{"compound": "rosiaite (PbSb₂O₆)", "experiment": "band gap = 3.54 eV (powder, UV-vis diffuse reflectance)", "method": "DFT-PBEsol", "theoretical band-gap energy [eV]": 1.98}
{"compound": "CuPt-ordered In₀.₅Ga₀.₅Sb", "system": "neutral Ga on the Sb site (Ga(Sb)) (next to 1 Ga and 3 In), 28 atoms per supercell, pure elements as reference", "method": "DFT-PBE", "E_form [eV]": 1.13}
{"compound": "tetragonal ordered YSc₀.₅In₀.₅N₂(100) surface", "space_group": "I4/mmm", "system": "thickness t = 4.8 Å", "method": "DFT-PBE", "average nearest-neighbor distance [Å]": 2.234, "separation of the film's two opposite outermost atomic planes [Å]": 2.500, "minimum interatomic distance [Å]": 2.109}
{"compound": "FeMoSi2", "space_group": "P21", "method": "vdW-DF-C09", "near-Fermi-level density of states (DOS, window half-width ≈ 0.2 eV) [states/eV per atom]": 0.786, "spin polarisation in the vicinity of the Fermi level [%]": 3.48, "highest spin magnetic moment among all atomic sites [Bohr magnetons]": 0.263}
{"compound": "CoNiGeSi3", "system": "(11-20) film, about 8 Å thick", "method": "DFT-PBE", "lattice parameter along the a axis [Å]": 6.690, "b [Å]": 6.717, "average nearest-neighbor distance [Å]": 2.342, "thickness t measured between outermost atomic centres [Å]": 6.201}
{"compound": "Fe2Co3", "space_group": "I4/mmm", "method": "DFT-PBE", "net magnetic moment μ [μB per atom]": 2.11}
{"compound": "trigonal Ti₃CN₂", "space_group": "P-3m1", "system": "S substitutional on N (S(N)), 1 in every 8 substituted", "method": "DFT-PBE", "near-Fermi-level density of states (DOS, window half-width ≈ 0.4 eV) [states/eV per atom]": 0.383}
{"compound": "tetragonal ordered Si₁.₅Ge₀.₅C(100) surface", "space_group": "I-4m2", "system": "thickness t = 9.8 Å", "method": "DFT (r2SCAN)", "workfunction [eV]": 4.60}
{"compound": "strontiofluorite (SrF₂)", "system": "(311) surface plane, thickness t = 8.8 Å", "method": "DFT-PBE", "conduction band minimum below the vacuum level [eV]": 1.48}
{"compound": "Ti2HfCN2", "space_group": "P3m1", "system": "neutral Hf vacancy, 24-atom cell, from the pure elements", "method": "DFT-PBE", "E_form [eV]": 4.91}
{"compound": "NaCl-type LaAs(001) surface", "system": "thickness t = 15.5 Å", "method": "DFT-PBE", "surface energy σ [J/m^2]": 0.56}
{"compound": "antifluorite Rb₂Te", "system": "Se substitutional on Te (Se(Te)), 1 in every 8 substituted", "method": "DFT (r2SCAN)", "substitution energy E_sub [eV]": -0.09}
{"compound": "Nb₂O₅", "system": "neutral Nb vacancy (V(Nb)) (5-fold site) in a sheet, 28-atom host supercell", "method": "DFT-PBE", "remark": "doubtful", "conduction band minimum below the vacuum level [eV]": 8.67}
{"compound": "orthorhombic ordered Sn₀.₄Si₀.₁Ge₀.₅", "space_group": "Imm2", "method": "DFT-PBE", "near-Fermi-level density of states (DOS, window half-width ≈ 0.4 eV) [states/eV per atom]": 0.120}
{"compound": "monoclinic ordered PbS₀.₅Se₀.₅(010) surface", "space_group": "C2/m", "system": "thickness t = 10.5 Å", "method": "DFT-PBE", "remark": "doubtful: it includes the strain energy of another functional's geometry", "surface energy σ [J/m^2]": 0.40}
{"compound": "tetragonal RuNiAl₂(110) surface", "space_group": "P4/mmm", "system": "thickness t = 6.3 Å", "method": "DFT-PBEsol", "workfunction [eV]": 4.85}